Simulation summary

Task: estimate the DFT (PBEsol) result for zinc-blende tin carbide (uniaxial [110] strain of -0.8%).
Answer: density 6.837 g/cm³, mean distance to the nearest neighbour 2.174 Å, shortest distance from C to its first shell of neighbours 2.174 Å, longest distance from C to its first shell of neighbours 2.179 Å and mean transverse strain 0.222 %

Task: estimate the AM05 result for ScIn2GaO6 (R3) (remark: doubtful: it includes the strain energy of another functional's geometry).
Answer: energy of formation -2.1 eV per atom

Task: estimate the DFT (PBE) result for AgSb2Au (Cmmm).
Answer: volume 24 Å³ per atom

Q: What does r2SCAN meta-GGA give for CsW3Cl9 (P-3)?
A: The volume is 27 Å³ per atom.

Q: What does PBE+D3(BJ) give for HfZrNbS6 (P3m1) (+1.2% biaxial strain in the (0001) plane)?
A: The calculated band gap is 0.0 eV.

Task: estimate the GLLB-SC result for HfZrO4 (Pc).
Answer: calculated smallest direct gap 7.318 eV

Q: What does DFT (PBEsol) give for Sr2RuSnO6 (I4/m) ((001) in-plane biaxial strain of +1.6%)?
A: The strain normal to the (001) plane is -1.079 %.

As measured, ZnS (10-layer polytype, P63mc) has a volume of 19.76 Å³/atom (diffraction).
Task: estimate the DFT (PBEsol) result for NaCl-type zinc sulfide.
Answer: volume 16 Å³ per atom